Calculations on hexagonal Rb2Te2 in P-62m with r²SCAN+rVV10 yield a density of 3.79 g/cm³, an energy above competing phases of 31 meV/atom and a cohesive energy of 2.67 eV/atom. Calculations on hexagonal AsCs3 in P63/mmc with r²SCAN+rVV10 yield a volume of 46.8 Å³/atom. Measurements on AsCs3 (P63cm) find a volume of 46.77 Å³/atom (293 K, diffraction). With r²SCAN+rVV10, we obtain for CsRb3AuI3 in Pm-3m a formation energy of -1.31 eV/atom. With r2SCAN, we obtain for monoclinic ClF3MoNa in Cc a formation energy of -2.33 eV/atom. With HSE06, we obtain for monoclinic ordered TiSe0.5S2.5 in Pm a formation energy of -1.07 eV/atom. With HSE06, we obtain for skutterudite IrP3 in Im-3 a calculated band gap of 0.72 eV. With r2SCAN, we obtain for tetragonal AgCaFSe in P4/nmm a volume of 18.4 Å³/atom. Calculations on orthorhombic Ag3Sb in Pmmn with PBEsol yield a net magnetic moment of 0.00 μB/atom. Calculations on cubic Fe4LaSb12 in Im-3 with r2SCAN yield a volume of 22.7 Å³/atom. Calculations on rhombohedral B2O6TiTl2 in R-3 (no spin) with r²SCAN+rVV10 yield a volume of 14.0 Å³/atom. Calculations on monoclinic Mn2Na3O6Sb in C2/m with r²SCAN+U yield a largest atomic moment of 4.27 μB, a magnetisation of 0.00 T and a lead of parallel spins over the best other order of -18 meV per magnetic atom. With r²SCAN+rVV10, we obtain for rhombohedral RbSe2Yb in R-3m a bulk modulus of 39 GPa.